Calculated properties

With Stillinger-Weber (force field), we obtain for ordered CdS0.5Se0.5 (No. 31) a V/N of 26.2 Å3/atom. Calculations on MnTaNbO6 (No. 102) with PET-OMat-S (machine-learned potential) yield a V/N of 12.3 Å3/atom. Calculations on InAuS3 (Cc) (+0.75% biaxial strain in the (001) plane) with DFT-PBEsol yield a V/N of 23.4 Å3/atom. Calculations on rocksalt indium monotelluride (+0.5% (001) biaxial strain) with DFT (r2SCAN) yield a V/N of 30.4 Å3/atom. In experiments on unstrained InTe (Fm-3m), the volume is 29.22 Å³/atom (diffraction). With r²SCAN+D3(BJ), we obtain for Li3As (Fm-3m) a V/N of 13.8 Å3/atom. In experiments on Li3As (P63/mmc), the volume is 16.27 Å³/atom (diffraction). Calculations on MgSnO2 (No. 99) with r²SCAN+D3(BJ) yield a V/N of 17.3 Å3/atom. With DFT (LDA), we obtain for AlScTa2O8 (No. 3) (at a pressure of 12 GPa) a V/N of 9.9 Å3/atom. Calculations on barium iron tantalate (No. 123) (ferromagnetic (110) planes stacked antiferromagnetically) with DFT-PBE yield a V/N of 13.9 Å3/atom.